First-principles data

| crystal | space group | system | theory | remark | result | lab value |
|---|---|---|---|---|---|---|
| HfPbGeSiO$_{8}$ | P$\bar{1}$, No. 2 | - | DFT-LDA | - | average electron effective mass 0.35 m₀ | - |
| In$_{2}$Ga$_{3}$Al$_{3}$N$_{8}$ | Pm, No. 6 | Ge-on-Al substitution (site 2 of 3), site fraction 1/6 | DFT (PBEsol) | - | unit-cell edge length a 7.741 Å; b-axis lattice constant 3.237 Å; c 7.753 Å; avg. dopant–NN distance (4 neighbors) 1.927 Å; volume change per atom 1.247 % | - |
| SnGe$_{2}$ | C2/m, No. 12 | (100) slab, 18.9-Å-thick slab passivated with hydrogen | PET-MAD-S 1.6 (machine-learned potential) | - | surface energy γ relative to the bulk crystal and gas-phase H$_{2}$ 0.522 J/m^2 | - |
| SnGeO4 | P2/c | (001) surface, 5.1 Å film | hybrid DFT (HSE06) | - | valence band maximum below the vacuum level 9.80 eV | - |
| CrCo3Si4 | R3 | neutral Co vacancy, 32-atom cell | DFT (r2SCAN) | - | density of states N(E) averaged over approximately E$_{F}$ ± 0.4 eV 0.455 states/eV per atom; spin polarisation near the Fermi level -27.54 %; max. atomic spin moment m$_{s}$ 1.720 Bohr magnetons | - |
| zincblende zinc selenide | - | (110) slab, 7.9 Å thick film | DFT-LDA | - | nearest-neighbor distance averaged over all atoms 2.361 Å; film thickness t from the outermost nuclear positions 6.276 Å; shortest interatomic contact 2.350 Å | - |
| ordered Ta$_{0.5}$Nb$_{0.5}$Ga$_{3}$ | C2/m, No. 12 | (010) slab, 9.6 Å thick film | DFT (PBE) | - | density of states N(E) averaged over approximately E$_{F}$ ± 0.2 eV 0.468 states/eV per atom | - |
| Li$_{2}$F | P$\bar{3}$m1, No. 164 | O-on-F substitution, site fraction 1/9 | DFT (PBE) | - | density of states N(E) averaged over approximately E$_{F}$ ± 0.4 eV 0.122 states/eV per atom | - |
| ordered Ge$_{0.5}$Si$_{0.5}$O$_{2}$ | P2$_{1}$/c, No. 14 | - | DFT-LDA | - | heat of formation -2.51 eV per atom | - |
| rocksalt strontium sulfide | - | (001) slab, 14.8 Å thick film | DFT (PBEsol) | doubtful: it includes the strain energy of another functional's geometry | surface energy σ 0.43 J/m^2 | - |
| ThCr2Si2-type Ba122 | - | (101) slab, 7.5 Å thick film | DFT (PBE) | doubtful | work function φ 3.11 eV | BaFe2As2 (122-type iron arsenide, I4/mmm): work function 1.8 eV ((001) face, photoemission spectroscopy) |
| Mg$_{2}$Hf$_{3}$O$_{8}$ | P6$_{3}$mc, No. 186 | Cu-on-Mg substitution (4-fold site), site fraction 1/4 | DFT (r2SCAN) | - | substitution energy E$_{sub}$ 5.38 eV | - |